First-principles data

- IrRh [P-6m2]: hybrid DFT (HSE06) (remark: without LO-TO splitting) highest phonon wavenumber at q = 0 (without LO–TO splitting) 209 cm⁻¹
- Al₂Ta [P6₂22], at 10 GPa: DFT (r2SCAN) (remark: without LO-TO splitting) highest phonon wavenumber at q = 0 (without LO–TO splitting) 387 cm⁻¹
- calcium tungstate (CaWO₄) [I4₁/a], +1.12% shear strain between [110] and [001]: HISS (remark: without LO-TO splitting) highest phonon wavenumber at q = 0 (without LO–TO splitting) 979 cm⁻¹ [experiment: unstrained CaWO4 (scheelite, I41/a): highest zone-centre phonon 912 cm⁻¹ (quoted from earlier observation)]
- hafnia (HfO₂) [Pbcn]: DFT-PBEsol (remark: without LO-TO splitting) highest phonon wavenumber at q = 0 (without LO–TO splitting) 773 cm⁻¹ [experiment: HfO2 (P21/c): highest zone-centre phonon 773 cm⁻¹ (Raman scattering)]
- Ge₃MnNi₄ [Im-3m]: PET-OMat-S (machine-learned potential) (remark: not the ground state; without LO-TO splitting) highest phonon wavenumber at q = 0 (without LO–TO splitting) 247 cm⁻¹
- NbTa₄W [C2/m], -1.6% biaxial strain in the (010) plane: PET-OMAD-S (machine-learned potential) (remark: without LO-TO splitting) highest phonon wavenumber at q = 0 (without LO–TO splitting) 202 cm⁻¹
- AsGaInN [R3m]: DFT-PBEsol (remark: without LO-TO splitting) highest phonon wavenumber at q = 0 (without LO–TO splitting) 553 cm⁻¹
- ScSnZr [I4mm]: DFT-PBEsol (remark: without LO-TO splitting) highest phonon wavenumber at q = 0 (without LO–TO splitting) 211 cm⁻¹
- Bi₄Se₇Sn [P-3m1]: vdW-DF-cx (remark: without LO-TO splitting) highest phonon wavenumber at q = 0 (without LO–TO splitting) 182 cm⁻¹
- CdKNaSe₂ [I-4m2], on the lattice of KNaCdTe2: DFT-PBEsol (remark: without LO-TO splitting) highest phonon wavenumber at q = 0 (without LO–TO splitting) 219 cm⁻¹
- FScSe [C2/m], on the lattice of InSeF: rVV10 (remark: without LO-TO splitting) highest phonon wavenumber at q = 0 (without LO–TO splitting) 394 cm⁻¹
- B4N2AsP [Pm], at 4.5 GPa: hybrid DFT (HSE06) (remark: without LO-TO splitting) highest phonon wavenumber at q = 0 (without LO–TO splitting) 1066 cm⁻¹
- O₄VZn₂ [C2/m]: DFT-PBEsol (remark: without LO-TO splitting) highest phonon wavenumber at q = 0 (without LO–TO splitting) 713 cm⁻¹
- MgNZr₃ [Pmmm]: PET-OMAD-S (machine-learned potential) (remark: without LO-TO splitting) highest phonon wavenumber at q = 0 (without LO–TO splitting) 578 cm⁻¹
- OTe₅Zn₆ [Pm]: DFT-PBEsol (remark: without LO-TO splitting) highest phonon wavenumber at q = 0 (without LO–TO splitting) 449 cm⁻¹
- MoIr4Al3 [P4/mmm]: DFT (r2SCAN) (remark: without LO-TO splitting) highest phonon wavenumber at q = 0 (without LO–TO splitting) 375 cm⁻¹